First-principles data

Within DFT (r2SCAN), Ta5MoN6 [Pmm2, No. 25] is found to have a volume per atom of 10.7 A^3/atom.
Within DFT (LDA), Cd5Se2Te3 [I-4m2, No. 119] is found to have a volume per atom of 31.1 A^3/atom.
CuSnF6 [R-3, No. 148] (ε_[0001] = +1%, uniaxial) was studied in PET-OMat-S (machine-learned potential), where its volume per atom equals 14.0 A^3/atom. When unstrained CuSnF6 (R-3) is measured, the volume is 13.12 Å³/atom (diffraction).
Within DFT (PBEsol), La2RuAlO6 [Fm-3m, No. 225] (remark: doubtful) is found to have a volume per atom of 11.4 A^3/atom.
Within Tersoff (force field), GeSi9 [R3m, No. 160] (under biaxial strain of +3% in the (0001) plane) is found to have a volume per atom of 21.2 A^3/atom.
C14 TiZn2 was studied in DFT (PBEsol), where its volume per atom equals 14.3 A^3/atom. Experiment gives it a volume of 15.19 Å³/atom (diffraction).
Within Tersoff (force field), Ge5Si3 [Cm, No. 8] (ε_[100] = +4.5%, uniaxial) is found to have a volume per atom of 22.2 A^3/atom.
Pt4AgLiIn2 [P4/mmm, No. 123] was studied in DFT (LDA), where its volume per atom equals 15.4 A^3/atom.